With HISS, we obtain for a slab cut parallel to the (110) plane of TaRh₂Al intermetallic (thickness of about 10 Å, with substitution of the outermost Al by Sn) an E_vac − EF of 4.58 eV. With DFT (r2SCAN), we obtain for the (001) surface of Hf₃ZnGa₃ intermetallic (C2/m) (12.3 Å slab) a DOS near EF (about ±0.2 eV) of 0.519 states/eV per atom. With hybrid DFT (HSE06), we obtain for the (001) surface of Pd₆Au₅In intermetallic (Immm) (6.2 Å slab) (remark: doubtful: it includes the strain energy of another functional's geometry) an E_surf of 1.19 J m-2. With DFT (PBEsol), we obtain for La₃ZnCd₂Ga₉ intermetallic (F222) (remark: doubtful: it relaxed to a cell whose proportions differ from the given one's by over 8%) an E_form of -0.51 eV/atom. With DFT (r2SCAN), we obtain for Ag-site In (site 1 of 2) in Ag₃PS₄ (silver thiophosphate) (Pmn2₁) (1 out of 12) a lattice parameter a of 8.328 angstrom, a b-axis length of 6.622 angstrom, a c of 6.452 angstrom, a doped-site bond distance d_avg, averaged over the 4 nearest neighbours of 3.023 angstrom and a relative change in volume per atom of 3.583 %. With MS0, we obtain for Sc₆GeTe₃S₂ (C2) (remark: doubtful: it includes the strain energy of another functional's geometry) an excess enthalpy over a mechanical mixture of C2/m Sc₆GeS₅ and C2/m Sc₆GeTe₅ of 50.16 meV per atom. When PuAs (Fm-3m) is measured, the ordered moment is 0.67 μB (for Pu). With BEEF-vdW, we obtain for rock salt plutonium arsenide a DOS near EF (about ±0.4 eV) of 2.774 states/eV per atom, a spin polarization near the Fermi level of 98.43 % and a largest single-site spin moment (m_max) of 5.037 μ_B. Calculations on a neutral Sc vacancy defect (site 3 of 3) in Sc₅BiTe₄ (scandium bismuth telluride) (Immm) (30-atom supercell) with DFT (r2SCAN) yield a DOS near EF (about ±0.4 eV) of 0.645 states/eV per atom. Calculations on a slab cut parallel to the (001) plane of FeF₂ (iron(II) fluoride) (thickness of about 10 Å, with substitution of the outermost F by Br) with DFT (PBEsol) yield a magnetization M of 1.33 μB per atom. With HISS, we obtain for Pt₂AlIn₂ intermetallic (Cm) a theoretical bandgap energy of 0.00 eV. With DFT (LDA), we obtain for In-site Zr in phi-AgIn₂ (I4/mcm) (1 out of 16) (remark: doubtful: it includes the strain energy of another functional's geometry) a ΔE_sub of 0.03 eV. With r²SCAN+D3(BJ), we obtain for a neutral O interstitial in Sc₃PTe (P-1) (supercell size: 30 atoms, reference: pure elements) a formation enthalpy of -5.69 eV.